{"compound": "C15 HfW2", "space_group": "Fd-3m", "experimental value": "a = 7.571 Å (diffraction)", "method": "DFT-r2SCAN", "lattice constant a [angstrom]": 7.587}
{"compound": "Li2Pt3B", "space_group": "P4332", "system": "(001) surface, 10.1 Å film", "method": "DFT (LDA)", "remark": "doubtful: it includes the strain energy of another functional's geometry", "E_surf [J/m²]": 1.8}
{"compound": "Mo2W", "space_group": "P-3m1, trigonal", "system": "(10-10) surface, 11.5 Å film", "method": "DFT-r2SCAN", "remark": "doubtful: it includes the strain energy of another functional's geometry", "E_surf [J/m²]": 3.3}
{"compound": "L12 Pd3Fe", "system": "(111) surface, 4.4 Å film", "method": "DFT-PBEsol", "E_surf [J/m²]": 1.7}
{"compound": "ZnGeCl6", "space_group": "C2, monoclinic", "system": "2D slab, 2 layers", "method": "HSE06@PBE", "ionisation energy [eV]": 8.7}
{"compound": "GaIn3As2Sb2", "space_group": "Fmm2, orthorhombic", "method": "DFT-PBE", "average bond length from Ga to its 4 closest atoms [angstrom]": 2.610}
{"compound": "4H-SnS2", "space_group": "P63mc", "system": "sheet, 2 layers", "experimental value": "SnS2 (P-3m1): ionisation energy = 6.44 eV (single crystal, 300 K, slight surface contamination, possible band bending, XPS)", "method": "HSE06@PBE", "ionisation energy [eV]": 7.3}
{"compound": "magnesium metasilicate", "space_group": "R3c, rhombohedral", "system": "(11-20) surface, 7.3 Å film", "method": "DFT (LDA)", "ionisation energy [eV]": 7.0}